First-principles data

| Crystal | Symmetry | Case | Theory | Remark | Result | lab value |
|---|---|---|---|---|---|---|
| ordered Sn0.25Ge0.75Se | Cm | - | PET-OMat-S (machine-learned potential) | - | volume 25.1 Å³/atom | - |
| ordered Zr0.25Hf0.75N | C2/m | - | PBEsol | without LO-TO splitting | highest zone-center phonon frequency 532 cm-1 | - |
| ordered Hf0.75Zr0.25O2 | Amm2 | - | r2SCAN | - | computed smallest direct gap 5.070 eV | - |
| ordered In0.625Al0.375N | P3m1 | - | PBE | - | mean electron effective mass 0.08 m_e | - |
| SnSi2O6 | C2 | +1.6% isotropic strain within the (001) plane | LDA | - | computed band gap 3.23 eV | - |
| ordered W0.25Mo0.75O2 | R-3 | - | LAK | - | density of states within about 0.4 eV of the Fermi level 0.200 states/eV per atom; spin polarisation near the Fermi level 98.98 %; largest spin moment on one atom 2.121 μB | - |
| 3R-copper aluminum dioxide | - | - | rigid-ion Morse (force field) | - | elastic constant C11 288.9 GPa; elastic constant C12 107.0 GPa; elastic constant C13 52.40 GPa; elastic constant C33 779.6 GPa; elastic constant C44 -28.66 GPa | - |
| Co2TiAl4 | Cm | -0.75% uniaxial strain along [001] | r2SCAN | - | lattice constant a 9.182 Å; lattice constant b 2.858 Å; lattice constant c 7.080 Å; density 4.897 g/cm³; mean distance to the nearest neighbour 2.493 Å; shortest distance from Co to its first shell of neighbours 2.438 Å | - |
| TiVO4 | I-4m2 | -1% uniaxial strain along [001] | PBE | - | net magnetic moment 0.16 μB/atom | - |
| GaAl3N4 | Pm | +1.5% biaxial strain in the (001) plane | LDA | - | computed band gap 3.37 eV | Al0.75Ga0.25N (alloy, wurtzite, P63mc): band gap = 5.25 eV (film, 300 K, deep-UV photoluminescence) |
| fluorite-type tin(IV) oxide | - | - | LDA | doubtful | density of states within about 0.2 eV of the Fermi level 0.017 states/eV per atom | - |
| dithallium carbonate | P63/mcm | - | r2SCAN | - | formation energy -1.18 eV/atom | Tl2CO3 (C2/m): formation enthalpy = -700 kJ/mol, or -1.209 eV/atom (298 K) |
| B1 scandium(III) nitride | - | uniaxial ε_[001] = +1.5%, ε⊥ = 0 | TPSS | - | density of states within about 0.2 eV of the Fermi level 0.017 states/eV per atom | - |
| ordered Sn0.75Ge0.25Se | I4/mmm | - | WC | doubtful: it includes the strain energy of another functional's geometry | energy relative to the P4/mmm order -1.028 meV/atom | - |
| Mg3F2Br4 | I4/mmm | +2.4% biaxial strain in the (001) plane | PET-MAD-S 1.6 (machine-learned potential) | - | energy relative to the unstrained cell 5.350 meV/atom; mean in-plane stress, positive in tension 1.323 GPa | - |
| Ge2ZrNbO6 | Amm2 | - | SCAN | doubtful: it includes the strain energy of another functional's geometry | formation energy -2.25 eV/atom | - |
| Zr4TiN5 | R-3m | - | PBEsol | - | lattice constant a 3.179 Å; lattice constant c 38.80 Å; density 7.082 g/cm³; mean distance to the nearest neighbour 2.235 Å; shortest distance from Zr to its first shell of neighbours 2.256 Å; longest distance from Zr to its first shell of neighbours 2.273 Å | - |
| AgLaO2 | R-3m | external pressure of 10 GPa | HSE06@PBE | doubtful: the step to a band edge, which was taken from another method's bands, may not hold here | computed band gap 4.27 eV | - |
| SiGe | P-6m2 | - | PBE | - | volume 21.9 Å³/atom | - |
| BAlSbAs | Pmc21 | ordered, space group Pm, 67% unlike pairs | PET-MAD-S 1.6 (machine-learned potential) | - | volume 20.5 Å³/atom | - |
| V2ZrHfSi4 | Pmmm | - | PBEsol | - | density 6.728 g/cm³; mean distance to the nearest neighbour 2.538 Å; lattice constant a 3.629 Å; lattice constant b 4.427 Å; lattice constant c 7.436 Å; mean distance from the V site to its 12 nearest neighbours 2.707 Å | - |
| PbTe2O5 | P21/c | - | MACE-MPA-0 (machine-learned potential) | - | formation energy -1.25 eV/atom | - |
| CdSn5O6 | - | sheet | PBE | doubtful | electron affinity 2.60 eV | - |
| Zr2HfS6 | Immm | - | LDA | doubtful: it includes the strain energy of another functional's geometry | formation energy -1.62 eV/atom | - |
| TlGaSSe | P-6m2 | - | PBEsol+D3(BJ) | doubtful: it includes the strain energy of another functional's geometry | formation energy -0.35 eV/atom | - |
| stannic sulfide | P42/mnm | - | PBEsol | - | volume 23.2 Å³/atom | - |
| CuBiSrO3 | Cmcm | - | PBE+D3(BJ) | - | hole mass (harmonic mean over directions) 1.114 m_e | - |
| trinickel aluminide | Fm-3m | external pressure of 6 GPa | WC | - | density of states within about 0.2 eV of the Fermi level 0.682 states/eV per atom; mean Fermi velocity 3.174 10⁵ m/s | - |
| Co2In2Bi2O9 | Pbam | - | PBE+U | - | largest spin moment on one atom 0.000 μB | - |
| CoNi5Si2Ge | Amm2 | - | PBEsol | - | density of states within about 0.2 eV of the Fermi level 0.529 states/eV per atom | - |
| Co2VGe | Fm-3m | external pressure of 8 GPa | r2SCAN | - | density of states within about 0.2 eV of the Fermi level 0.674 states/eV per atom; mean Fermi velocity 2.244 10⁵ m/s; spin polarisation near the Fermi level 99.97 %; largest spin moment on one atom 1.148 μB | - |
| GaMn3Li2O8 | R-3m | [11-20]–[0001] shear strain: +0.75% | r2SCAN | - | mean distance to the nearest neighbour 1.922 Å; shortest distance from O to its first shell of neighbours 1.912 Å; longest distance from O to its first shell of neighbours 2.012 Å | - |